Computed values

r²SCAN+D3(BJ) run on Sb4SSe3Te2 (Cm) finished: mean layer spacing = 9.790 angstrom
LDA run on monoclinic Ga2S3 (Cc) finished: calculated band gap = 1.40 eV; vs measured: band gap = 3.4 eV
r²SCAN run on Sc2MgS4 (I41/amd) finished: lattice parameter along the a axis = 7.541 angstrom, unit-cell parameter c = 10.66 angstrom
PBEsol run on CdAgSb (F-43m), Sn incorporated on the Sb sublattice, sublattice concentration 1/8 (remark: doubtful: it includes the strain energy of another functional's geometry) finished: substitutional energy = 0.01 eV
PBEsol run on ZnSiN2 (P3m1) finished: orientationally averaged effective hole mass (harmonic average) = 0.615 m_0, polycrystalline shear modulus in the Voigt-Reuss-Hill approximation = 94.46 GPa, Young's modulus (Voigt–Reuss–Hill average) = 241.9 GPa, elastic stiffness constant C11 = 319.6 GPa, elastic stiffness constant C12 = 125.5 GPa
r²SCAN run on InSc2N3 (Immm), (010) surface, 4.6-Å-thick slab finished: calculated band gap = 1.87 eV
PBE run on Ge3P4 (P63/m) finished: formation energy = 0.23 eV/atom
vdW-DF-C09 run on B1 PbS, (001) surface, 8.9-Å-thick slab finished: electron affinity χ = 3.57 eV; vs measured: PbS (Fm-3m): electron affinity = 4.6 eV (300 K)
PBEsol run on Zr2Hf3C5 (C2/m) finished: density of states within about 0.4 eV of the Fermi energy = 0.157 states/eV per atom
LDA run on hexagonal FeTe (P63/mmc), (10-10) surface, 10.7 Å film (remark: doubtful: it includes the strain energy of another functional's geometry) finished: surface energy per unit area = 0.99 J/m²
r²SCAN run on MgLi2 (Cmcm), (100) surface, 4.9-Å-thick slab finished: surface energy per unit area = 0.47 J/m²
PBE+D3(BJ) run on SeS (P2) finished: density = 3.820 g/cm³, mean distance to the closest neighbouring atom = 2.194 angstrom, average distance from Se to its 2 nearest neighbors = 2.311 angstrom, average distance from S to its 2 nearest neighbors = 2.202 angstrom; vs measured: SeS (phase not stated): density = 3.056 g/cm³ (273 K)
PBE run on CuAl2-type NiZr2 finished: density of states within about 0.2 eV of the Fermi energy = 1.089 states/eV per atom
LDA run on L12 Pt3Ti (Pm-3m), (111) surface, 9.0-Å-thick slab finished: density of states within about 0.2 eV of the Fermi energy = 0.497 states/eV per atom
r²SCAN+D3(BJ) run on tolbachite (CuCl2), two-dimensional (2D) nanosheet, 2-layer-thick film finished: electron affinity χ = 6.39 eV
revPBE run on AgNi (P-6m2) (remark: doubtful) finished: density of states within about 0.2 eV of the Fermi energy = 1.088 states/eV per atom, spin polarization near the Fermi level = -60.62 %
PBEsol run on BiNbLi2O6 (R-3) finished: calculated E_g^dir = 1.678 eV
PBEsol run on TiTe2 (Fd-3m), (001) surface, 5.4 Å film finished: work function Φ = 4.90 eV; vs measured: TiTe2 (1T-CdI2 type, P-3m1): work function = 5.5 eV ((001) face, very-low-energy electron diffraction)
PBE run on LiZrNbCu (Pmm2) finished: cell volume per atom = 16.6 Å^3/atom
r²SCAN run on AlIn2NP2 (P3m1), (11-20) surface, 7.7-Å-thick slab finished: mean distance to the closest neighbouring atom = 2.228 angstrom, geometric slab thickness excluding atomic radii = 6.822 angstrom, shortest interatomic contact = 2.080 angstrom
PBEsol run on SrTe, film, in (110) orientation,, thickness ≈ 9 Å, Ba substituted for the outermost Sr finished: electron affinity χ = 2.46 eV
PBE+D3 run on alpha-InCuSe2, (110) surface, 6.2-Å-thick slab (remark: doubtful: it includes the strain energy of another functional's geometry) finished: surface energy per unit area = 0.62 J/m²
PBE run on NiTiSi (P4/nmm) (remark: without LO-TO splitting) finished: top zone-centre optical mode = 393 cm^-1
HSE06 run on Al2InP3 (Imm2) finished: calculated band gap = 2.24 eV
LDA run on Co4NbTi (F-43m), neutral antisite Co on the Ti sublattice, 24-site supercell finished: average outward displacement of the defect's nearest neighbors = -0.043 angstrom, largest host-atom relaxation distance = 0.171 angstrom
PBE run on Ti3Sr2BaO9 (P-3m1), neutral Sr vacancy, relative to the pure elements, supercell of 30 atoms (remark: doubtful: it includes the strain energy of another functional's geometry) finished: defect formation enthalpy ΔH_f = 8.39 eV
PBEsol run on wurtzite ZnO, Ga incorporated on the Zn sublattice, sublattice concentration 1/18 finished: calculated widest gap in the density of states around E_F = 0.605 eV, calculated occupied-unoccupied gap = 0.000 eV; vs measured: undoped ZnO (wurtzite, P63mc): band gap = 3.38 eV
PBE run on theta-Al2O3 (C2/m), (100) surface, 5.8-Å-thick slab finished: electron affinity χ = 2.84 eV; vs measured: Al2O3 (amorphous): electron affinity = 3 eV
r²SCAN run on TiMo7 (Cmmm), Nb substituting for Mo (site 1 of 4), 3.57% Nb finished: density of states within about 0.4 eV of the Fermi energy = 0.548 states/eV per atom
HSE06@PBE run on α-PbO2-type GeO2 (Pbcn), (100) surface, 4.3-Å-thick slab finished: electron affinity χ = 5.51 eV
PBEsol run on TiHfSiGe (Pmmm) finished: cell volume per atom = 16.2 Å^3/atom
PBEsol run on GaAgSeTe (Cm), (010) surface, 7.9-Å-thick slab (remark: doubtful: the cells may differ in a second way, such as a distortion that only some of them made, so their differences needn't come from the stated change) finished: density of states within about 0.2 eV of the Fermi energy = 0.186 states/eV per atom